Calculated properties

Q: What does HSE06 give for breathing pyrochlore CuInCr4S8?
A: The calculated band gap Eg is 1.8 eV.

Task: estimate the r2SCAN+rVV10 result for Cu16Cd8Sn7MoTe32 [#121].
Answer: calculated band gap Eg 0.3 eV

When Mo8Ga41 (R-3) is measured, the band gap is 0 eV (a metal, no gap).
Task: estimate the revTPSS result for Mo8Ga41 [#148].
Answer: calculated band gap Eg 0.0 eV

Task: estimate the r2SCAN+rVV10 result for Pb3O2Br2 [Pnma].
Answer: calculated band gap Eg 2.6 eV

Task: estimate the r2SCAN+rVV10 result for UH2I2 [P-3m1].
Answer: calculated band gap Eg 0.8 eV

Q: What does r2SCAN give for Hf35Cu [#187] (spin-paired calculation)?
A: The calculated band gap Eg is 0.0 eV.

Q: What does G0W0 with spin-orbit coupling give for Ca3Sn2O7 [#36]?
A: The calculated band gap Eg is 5.1 eV.

Task: estimate the r2SCAN+rVV10 result for BaPd2Zn2 [#139].
Answer: calculated band gap Eg 0.0 eV

Task: estimate the HSE06 result for PbGa2O5 [#63].
Answer: calculated band gap Eg 2.2 eV

Q: What does HSE06 with spin-orbit coupling give for pilsenite (Bi4Te3)?
A: The calculated band gap Eg is 0.0 eV.

Task: estimate the r2SCAN result for Er2Al [#62] (remark: 4f levels left out).
Answer: calculated band gap Eg 0.0 eV

Q: What does DD-r2SCANH with spin-orbit coupling give for Ca2Pt3O8 [R-3m]?
A: The calculated band gap Eg is 3.4 eV.